Computed values

compound & space group & case & method & remark & result & expt. \\
\hline
cubic perovskite barium stannate & - & +2.4% biaxial strain in the (110) plane & PET-OMAD-S (machine-learned potential) & without LO-TO splitting & ω_max(Γ) 588 cm-1 & BaSnO3 (cubic perovskite, Pm-3m): highest zone-centre phonon 723 cm⁻¹ (single crystal, LO3 mode, flux-grown, far-IR spectroscopy) \\
ordered GeS0.5Se0.5 & R-3m & - & HSE03 & doubtful: the step to a band edge, which was taken from another method's bands, may not hold here & calculated VBM–CBM gap 0.00 eV & GeS0.5Se0.5 (alloy, Pnma): band gap 1.28 eV (optical absorption) \\